SCAN+rVV10 predicts that Ti8Al4C3N (P2/m) has a near-Fermi-level density of states (DOS, window half-width ≈ 0.4 eV) of 0.378 states/eV per atom. DFT-LDA gives the (001) tin(IV) oxide surface (Fd-3m) (8.9 Å thick layer) an ionization potential (IP) of 6.66 eV. In the lab, SnO2 (rutile, P42/mnm) shows an ionisation energy of 8.5 eV.